At the MACE-MPA-0 (machine-learned potential) level, T′-lanthanum copper oxide shows a volume of 15 Å³/atom. In the lab, La2CuO4 (Cmce) shows a volume of 13.58 Å³/atom (diffraction).